First-principles data

- FeSi-type RuSi (P213), Fe substituting for Ru, 3.12% Fe: r²SCAN+rVV10 calculated width of the largest electronic gap close to EF 0.270 eV, calculated HOMO-LUMO energy gap ΔEHL 0.270 eV; vs experiment: undoped RuSi (P213): band gap = 0.31 eV (activated resistivity)
- Sr2SeS (P4/nmm), Sb substituting for Se (site 2 of 2), 25% Sb: DFT-HSE06 (remark: doubtful: the moment doesn't fit the electron count, so bands are partly filled on this k-mesh) calculated width of the largest electronic gap close to EF 0.904 eV, calculated HOMO-LUMO energy gap ΔEHL 0.000 eV, total magnetic moment per cell 0.555 μB, largest local spin magnetic moment μ_spin 0.221 μB
- Cd3SeTe2 (I-4m2): HSE06@PBE calculated width of the largest electronic gap close to EF 1.398 eV, calculated HOMO-LUMO energy gap ΔEHL 1.398 eV
- Cs3RbF4 (Pm-3m, cubic): BLYP calculated width of the largest electronic gap close to EF 5.514 eV, calculated HOMO-LUMO energy gap ΔEHL 5.514 eV
- LiAuS (Fddd, orthorhombic): r²SCAN+D4 calculated width of the largest electronic gap close to EF 1.702 eV, calculated HOMO-LUMO energy gap ΔEHL 1.702 eV
- BaSrF2Cl2 (Imma), I substituting for Cl (9-fold site), 1 in 8: DFT (LDA) calculated width of the largest electronic gap close to EF 4.745 eV, calculated HOMO-LUMO energy gap ΔEHL 4.745 eV
- CuPt-ordered Ga2PAs, neutral point defect As_P, 28-atom simulation cell: HSE06@PBE calculated width of the largest electronic gap close to EF 0.966 eV, calculated HOMO-LUMO energy gap ΔEHL 0.966 eV; vs experiment: undoped Ga2PAs (alloy, F-43m): band gap = 2.0 eV (300 K)
- magnesite (MgCO3): HSE06@PBE calculated width of the largest electronic gap close to EF 7.092 eV, calculated HOMO-LUMO energy gap ΔEHL 7.092 eV
- kyawthuite (BiSbO4) (C2/c, monoclinic), neutral point defect Bi_Sb, 36-atom simulation cell: PBE+D3 calculated width of the largest electronic gap close to EF 1.951 eV, calculated HOMO-LUMO energy gap ΔEHL 1.951 eV
- Sc2S3 (Fddd, orthorhombic), point defect Mg_Sc (site 2 of 2), 1 of 16 replaced: DFT-PBE calculated width of the largest electronic gap close to EF 0.919 eV, calculated HOMO-LUMO energy gap ΔEHL 0.000 eV; vs experiment: undoped Sc2S3 (Fddd): band gap = 2.53 eV (powder, diffuse reflection spectroscopy)
- Sn3SiS8, point defect Sb_Sn (site 2 of 2) in a sheet, 1 of 6 replaced: DFT-PBEsol calculated width of the largest electronic gap close to EF 0.671 eV, calculated HOMO-LUMO energy gap ΔEHL 0.000 eV
- BiScSTe2, 2D sheet: HSE03 calculated width of the largest electronic gap close to EF 1.255 eV, calculated HOMO-LUMO energy gap ΔEHL 1.255 eV